formula, symmetry, system, functional, calculated bandgap energy [eV], experiment
fluorite calcium fluoride, -, "ε_[001] = -1%, uniaxial", PBE0@PBE, 9.99, unstrained CaF2 (Fm-3m): band gap 12.1 eV
Ti4CN3, C2/m, "ε_[100] = -0.8%, uniaxial", optB88-vdW, 0.00, -
Pb2TiHfO6, Pmm2, "biaxial ε_∥ = -3%, (001) plane", DFT (PBE), 2.25, -
HfSi5N8, I-4, -, AM05, 3.38, -
cesium hydrogen sulfate, P21/c, "ε_[100] = -0.8%, uniaxial", HSE06@PBE, 7.56, -
Pb2SeTe, R-3m, -, DFT-LDA, 0.39, "PbSe0.5Te0.5 (alloy, Fm-3m): band gap 0.3 eV (300 K, optical gap)"
YInN2, P-3m1, P = 2 GPa, DFT (PBE), 0.79, -
SrAlSnH, P3m1, -, SCAN, 0.77, -